K<sub>2</sub>LiMgH<sub>6</sub> [Fm-3m, No. 225] | r2SCAN | calculated electronic band gap 0.00 eV
double perovskite LiSm<sub>2</sub>IrO<sub>6</sub> | PBE | E<sub>form</sub> -2.31 eV/atom
C<sub>4</sub>S<sub>6</sub> [P-1, No. 2] | r2SCAN+D4 | net magnetization 0.00 μB per atom
HgCd4Se5 [P3m1] | HSE06 | calculated minimum vertical gap between the valence and conduction bands 0.95 eV
Ba<sub>2</sub>HfReO<sub>6</sub> [Pmma, No. 51] | r2SCAN | atomic volume 13.9 A^3/atom
La<sub>8</sub>Bi<sub>3</sub>I<sub>8</sub> [P-3m1, No. 164] | r2SCAN | site magnetic moment (max.) 0.34 μ_B | net magnetization 0.03 T | absolute DOS spin polarization at E<sub>F</sub> 12 % | energetic preference for ferromagnetism over the lowest-lying alternative ordering 0.0 meV per magnetic atom
Cs<sub>2</sub>K<sub>2</sub>OI<sub>2</sub> [I4/mmm, No. 139] | r2SCAN+rVV10 | net magnetization 0.00 μB per atom
K2NiF4-type Sr<sub>2</sub>FeO<sub>4</sub> | r2SCAN+rVV10 (remark: the magnetic order is undecided) | site magnetic moment (max.) 3.11 μ_B | net magnetization 0.49 T | absolute DOS spin polarization at E<sub>F</sub> 34 % | energetic preference for ferromagnetism over the lowest-lying alternative ordering 1 meV per magnetic atom [observed: ordered moment 2.65 μB (for Fe, 1.8 K, neutron powder diffraction)]
BiBO<sub>3</sub> [P6<sub>3</sub>22, No. 182] | HSE06+D3 | calculated minimum vertical gap between the valence and conduction bands 4.30 eV | D<sub>calc</sub> 6.92 g/cc
Li<sub>4</sub>MnGaAs<sub>3</sub> [Pmmn, No. 59], double counting: following, kelvin: 600 | PBEsol+DMFT at 600 K, paramagnetic | E<sub>g</sub> (DMFT, paramagnetic) 0.0 eV | largest screened local moment along one axis from paramagnetic DMFT 4.6 μ_B | largest equal-time local moment ⟨m_z²⟩^(1/2) from dynamical mean-field theory (DMFT) 4.64 μ_B
BaZnO<sub>2</sub> [I-42d, No. 122] | HSEsol | calculated minimum vertical gap between the valence and conduction bands 4.01 eV | D<sub>calc</sub> 6.38 g/cc | formation energy ΔE<sub>cp</sub> relative to the most competing phases 95 meV/atom
Bi2O2(SeO3) [Cmc21] | HSE06 | calculated electronic band gap 4.03 eV
LuCuS<sub>2</sub> [R-3m, No. 166] | HSE06 with spin-orbit coupling | calculated electronic band gap 2.29 eV
CoZn<sub>2</sub>As [P4<sub>2</sub>/mnm, No. 136] | r2SCAN | atomic volume 15.5 A^3/atom
NiS4 [P2/m] | HSE06+D3 | D<sub>calc</sub> 3.70 g/cc
Er<sub>3</sub>Ag<sub>3</sub>Sb<sub>4</sub> [I-43d, No. 220] | r2SCAN | D<sub>calc</sub> 9.09 g/cc | formation energy ΔE<sub>cp</sub> relative to the most competing phases 136 meV/atom
Ca3SiH2 [Cmcm] | HSE06 | calculated minimum vertical gap between the valence and conduction bands 0.80 eV
K<sub>3</sub>BAs<sub>2</sub> [C2/c, No. 15] | the RPA on the volume (on PBEsol's orbitals) | RPA equilibrium volume 30.92 A^3/atom
GeSbAsTe [R3m] | vdW-DF3-opt2 | D<sub>calc</sub> 6.10 g/cc | density of states at the Fermi energy 0.057 per eV per atom
Bi2InO2F5 [Cm] | r2SCAN+rVV10 | D<sub>calc</sub> 7.91 g/cc | formation energy ΔE<sub>cp</sub> relative to the most competing phases 53 meV/atom | crystal binding energy relative to isolated atoms 4.12 eV/atom
alpha-NaAlO<sub>2</sub> | the learned potential PET-MAD | MLIP energy of the lowest competing structure found relative to the crystal (both relaxed with the same MLIP) -28 meV/atom
ZnCoSe2 [R3m] | r2SCAN | net magnetization 0.00 μB per atom
Ruddlesden–Popper Sr<sub>3</sub>Ti<sub>2</sub>O<sub>7</sub> | r2SCAN | shear modulus 92.7 GPa | E 232 GPa
RbAuS<sub>2</sub> [P4/mbm, No. 127] | r2SCAN+rVV10 | E<sub>form</sub> -0.70 eV/atom